With DFT-r2SCAN, we obtain for LaBN (space group C2/m) a magnetization M of 0.00 Bohr magnetons per atom.

With DFT-PBE, we obtain for Na$_2$CdPb (space group F-43m) a volume of 26.4 Å³/atom. In experiments on it, the volume is 25.22 Å³/atom (diffraction).

Calculations on Y$_3$Si$_3$F$_2$ (space group Cmcm) with r2SCAN+rVV10 yield a heat of formation of -1.98 eV per atom.

With DFT-r2SCAN, we obtain for Mg2ZnTeO6 (space group R3) a m$_e$* of 0.39 m0.

With DFT-r2SCAN, we obtain for Th2Si(P2O7)3 (space group P21) a heat of formation of -2.80 eV per atom.

With the Bethe-Salpeter equation (on r2SCAN's bands), we obtain for CuAlBr4 (space group P-42c) a total oscillator strength of the lowest bright exciton of 0.59 per nm³, a ΔE$_{ST}$ of 314.5 meV, an oscillator strength of the first bright exciton along its strongest polarization direction of 1.8 per nm³, a lowest singlet exciton binding energy from the Bethe–Salpeter equation of 0.643 eV and an energy of the first bright exciton relative to the lowest singlet exciton of 0.000 meV.

Calculations on BeSbAs (space group Pna2$_1$) with DFT-HSE06 yield a computed direct gap E$_g$^dir of 1.66 eV.

With r2SCAN+rVV10, we obtain for 3R-TaSe2 (space group R3m) a minimum plasma frequency over polarization directions of 1.20 eV, a solar absorptance of a flat surface of 70 %, a plasmonic figure of merit −ε′/ε″ at 633 nm of 0.00 and a spectral reflectance at 633 nm of 30 %.

With DFT-HSE06, we obtain for Sr$_2$HgWO$_6$ (space group Fm-3m) a heat of formation of -2.09 eV per atom.

With DFT-r2SCAN, we obtain for TiWTc2 (space group Fm-3m) a magnetization M of 0.00 Bohr magnetons per atom.

With r2SCAN+rVV10, we obtain for SrBi$_2$Te$_4$ (space group R-3m) (remark: without LO-TO splitting) a maximum zone-center phonon frequency (no LO-TO splitting) of 149 cm⁻¹.

Calculations on BeO (space group F-43m) with DFT-r2SCAN yield a computed direct gap E$_g$^dir of 8.51 eV. In the lab, BeO (P63mc) shows a band gap of 10.6 eV.

Calculations on cubic titanium(IV) carbide with PBEsol, Reuss's bound at 300 K yield a Reuss lower bound on the bulk modulus at room temperature from GGA-PBEsol of 258.8 GPa. In experiments on it, the bulk modulus is 240.1 GPa.

Calculations on LaPaN$_2$Se (space group P4mm) with DFT-r2SCAN yield a heat of formation of -2.05 eV per atom.

Calculations on CaLaNiN (space group Cmcm) with DFT-r2SCAN yield a computed energy band gap of 0.00 eV.

With r2SCAN+rVV10, for the best-conducting or the mean polarisation, we obtain for La$_4$Zn$_3$As$_8$ (space group P-42m) (wavelength: 633, thickness: 10) a lowest plasmon excitation energy (polarization-averaged or polarized along the best-conducting direction) of 14.83 eV.